9R-zinc(II) sulfide by r2SCAN+D4 (remark: without LO-TO splitting) => highest Γ-point phonon frequency 344 1/cm [expt.: ZnS (F-43m): highest zone-centre phonon = 276.9 cm⁻¹ (inelastic neutron scattering at room temperature)]